First-principles data

formula  symmetry  system  theory  remark  result  lab value
scheelite-type ScVO4  I41/a  +0.75% biaxial strain in the (001) plane  DD-r2SCANH  -  calculated lowest direct bandgap 4.363 eV  unstrained ScVO4 (I41/amd): optical gap = 3.49 eV (77 K, lowest band of the luminescence excitation spectrum)
lanthanum lutetium oxide (LaLuO3)  No. 156  pressurized to 6 GPa  HSE06@PBE  -  calculated lowest direct bandgap 6.453 eV  LaLuO3 (Pnma): optical gap = 5.6 eV (at an unstated temperature, on a single crystal)
ordered Mg0.5Zn0.5Se  No. 115  [100]–[001] shear strain: +2.25%  GW (G₀W₀@HSE06)  -  calculated lowest direct bandgap 3.521 eV  -
MgCdSeTe  No. 160  pressurized to 3 GPa  DFT-HSE06  -  calculated lowest direct bandgap 1.922 eV  -
MgCd2Zn3Te6  No. 8  -  DFT-HSE06  -  calculated lowest direct bandgap 1.837 eV  -
Mg2SnS3O  No. 8  -  DFT-HSE06  -  calculated lowest direct bandgap 1.333 eV; hole eff. mass (directional harmonic avg.) 0.587 m_0; shear modulus (VRH average) 19.98 GPa; Young's modulus (Voigt–Reuss–Hill average) 52.77 GPa; ν_VRH 0.321; polycrystalline longitudinal elastic wave velocity v_l 4.942 km s⁻¹  -
zinc-blende Si0.5Ge0.5  No. 216  under biaxial strain of +1% in the (110) plane  DFT-HSE06  -  calculated lowest direct bandgap 2.305 eV  -
CF5NS2  P-1  at 2 GPa  rVV10  -  calculated lowest direct bandgap 2.577 eV  -
YCdInO4  No. 160  -  DFT-HSE06  -  calculated lowest direct bandgap 2.459 eV  -
Sr4ZnO5  No. 139  -  r2SCAN0+SOC  -  calculated lowest direct bandgap 4.960 eV  -
Cu3AlGa2O6  No. 12  -  DFT-r2SCAN  -  calculated lowest direct bandgap 1.662 eV  -
Zr3S5Se  No. 8  -  TASK  -  calculated lowest direct bandgap 1.624 eV  -
PdZnF6  R-3  -  DD-RSH-CAM  -  calculated lowest direct bandgap 6.652 eV  -
SrCdAsI  R-3m  -  HSE06+D3(BJ)  -  calculated lowest direct bandgap 1.588 eV; hole eff. mass (directional harmonic avg.) 0.330 m_0  -
CsNaSeF6  No. 149  -  DD-r2SCANH  -  calculated lowest direct bandgap 8.666 eV  -
Ca2SeH2  No. 139  -  DD-RSH-CAM  -  calculated lowest direct bandgap 3.949 eV  -
Mg5ZnO6  No. 123  -  DFT-PBEsol  -  calculated lowest direct bandgap 3.665 eV  -
AlSnTe3  No. 162  under biaxial strain of +2% in the (0001) plane  LDA (VWN)  doubtful: the gap is so narrow that the bands may be crossed or inverted  calculated lowest direct bandgap 0.510 eV  -
InGaAl4P2As4  No. 8  -  HISS+SOC  -  calculated lowest direct bandgap 2.821 eV; hole eff. mass (directional harmonic avg.) 0.259 m_0  -
Bi3O4I  No. 123  -  DFT-r2SCAN  -  calculated lowest direct bandgap 2.181 eV  -
NaGaAs  C2/m  at 1.5 GPa  HSE12  -  calculated lowest direct bandgap 1.322 eV  -
Cd2HgZnSe4  Cm  -1.6% biaxial strain in the (001) plane  DFT (LDA)  doubtful: the gap is so narrow that the bands may be crossed or inverted  calculated lowest direct bandgap 0.035 eV  -
K2HfH6  P-62m  -  TM  -  calculated lowest direct bandgap 4.270 eV  -
KLiTe  P-6m2  -  DSH  -  calculated lowest direct bandgap 3.705 eV  -